Computed values

Task: estimate the GGA-PBE result for Mg$_{2}$ZnCd$_{3}$O$_{6}$ [Cm, #8] (remark: doubtful: it includes the strain energy of another functional's geometry).
Answer: formation energy referenced to the Cm phases of MgZn$_{2}$O$_{3}$ and MgCd$_{2}$O$_{3}$ -2.114 meV atom⁻¹

Q: What does GGA-PBEsol give for vacancy-ordered double perovskite cesium tellurium chloride?
A: The average electron effective mass is 0.61 mₑ.

Task: estimate the r²SCAN result for a La-for-Th substitution in ThSc$_{3}$As$_{4}$ [Pm$\bar{3}$m, #221] (1 in 4).
Answer: D(E) averaged from about 0.4 eV below to about 0.4 eV above E$_{F}$ 0.248 states/eV per atom

Task: estimate the PET-MAD-S 1.6 (machine-learned potential) result for PtPdGeSi [P2$_{1}$/m, #11].
Answer: bulk modulus 140 GPa

Q: What does GGA-PBEsol give for B11 TiAg [P4/nmm]?
A: The E$_{form}$ is -0.08 eV atom⁻¹.
In experiments on TiAg (P4/nmm), the formation enthalpy is -3.199 kJ/mol (powder, direct synthesis calorimetry).

Q: What does GGA-PBEsol give for a Cl-for-Te substitution in PtSTe [P3m1, #156] (1 in 9)?
A: The D(E) averaged from about 0.4 eV below to about 0.4 eV above E$_{F}$ is 0.313 states/eV per atom.

Q: What does GGA-PBE give for ordered FeSe$_{0.5}$Te$_{0.5}$ [P$\bar{6}$m2, #187]?
A: The magnetic moment is 0.85 Bohr magnetons per atom.

Q: What does LDA give for ZrNbCN [R3m, #160]?
A: The D(E) averaged from about 0.4 eV below to about 0.4 eV above E$_{F}$ is 0.322 states/eV per atom.